rev-vdW-DF2 run on fluorite-type lutetium dihydride in Fm-3m finished: density of states within about 0.2 eV of the Fermi level = 0.194 states/eV per atom, mean Fermi velocity = 7.149 10⁵ m/s, shear modulus (Hill average) = 64.25 GPa, Young's modulus (Hill average) = 158.5 GPa, elastic constant C11 = 159.1 GPa, elastic constant C12 = 68.96 GPa
AM05 run on germanium(II) telluride (GeTe) in P6₃mc finished: computed band gap = 0.46 eV; vs observed: GeTe (distorted rock salt, R3m): band gap = 0.6 eV
LDA run on Li₂PbIn in I4/mmm (remark: doubtful: it includes the strain energy of another functional's geometry) finished: formation energy = -0.31 eV per atom
PET-MAD-S 1.6+D3(BJ) (machine-learned potential) run on BiTe in P-3m1 finished: volume = 34.8 Å³ per atom; vs observed: volume = 33.94 Å³/atom (diffraction)
LDA run on RhCo in R-3m (remark: doubtful: it includes the strain energy of another functional's geometry) finished: formation energy = 0.10 eV per atom
PBEsol run on Al₂PAs in Pmn2₁ finished: shear modulus (Hill average) = 42.61 GPa, Young's modulus (Hill average) = 108.4 GPa, Poisson's ratio (Hill average) = 0.272, Vickers hardness (empirical estimate) = 6.434 GPa, longitudinal speed of sound in a polycrystal = 6.658 km/s
r2SCAN run on La₂InAl₂Sb in Imm2 finished: formation energy = -0.69 eV per atom
GFN1-xTB (tight binding) run on In₆P₅As in C222, -1.2% (001) biaxial strain finished: volume = 26.6 Å³ per atom